First-principles data

HSE06@PBE predicts that Al₂PAs (R3m) has a calculated minimum direct band gap of 2.870 eV.
In experiments on SiO2 (P42/mnm), the optical gap is 8.75 eV (single crystal, 290 K, optical absorption threshold). hybrid DFT (HSE06) predicts that silica (P6₂22) has a calculated minimum direct band gap of 7.672 eV.
DFT-PBE gives AlYN₂ (P3m1) a calculated minimum direct band gap of 2.333 eV.
DFT-PBEsol predicts that AlGaIn₂P₄ (R3m) (3 GPa) has a calculated minimum direct band gap of 0.942 eV.
GW (G₀W₀@PBE) predicts that ZrHf₃O₈ (P1) has a calculated minimum direct band gap of 6.015 eV.
GLLB-SC gives CsO₃Cl (R3m) ((112̄0) in-plane biaxial strain of +1.5%, no out-of-plane cell relaxation) a calculated minimum direct band gap of 8.367 eV.
hybrid DFT (HSE06) gives Mg₃PAs (Cmme) (uniaxially strained by +1.2% along [001]) a calculated minimum direct band gap of 1.249 eV.
HSE06@PBE predicts that Zn₄CdMgO₆ (P3m1) (uniaxial strain ∥ [11̄00]: +1.5%, transverse dimensions constant) has a calculated minimum direct band gap of 1.786 eV.
optB86b-vdW predicts that aluminum niobate (P4̄m2) (20 GPa) has a calculated minimum direct band gap of 2.420 eV.
DFT (r2SCAN) gives Nb₂TaK₃O₉ (Cm) a calculated minimum direct band gap of 2.709 eV.
GLLB-SC predicts that Mg₃Cd₃S₅Te (P3m1) has a calculated minimum direct band gap of 1.026 eV.
HSE06@PBE gives ZnCd₂F₆ (Immm) a calculated minimum direct band gap of 5.211 eV.
DFT (r2SCAN) predicts that KH2N (I-4) has a calculated minimum direct band gap of 2.220 eV.
hybrid DFT (HSE06) predicts that Ga₂AlLi₃S₃Se₃ (Cm) has a calculated minimum direct band gap of 1.960 eV.
GW (G₀W₀@PBEsol) predicts that wurtzite germanium carbide has a calculated minimum direct band gap of 3.712 eV.
optB88-vdW predicts that wurtzite magnesium sulfide (P6₃mc) has a calculated minimum direct band gap of 3.429 eV.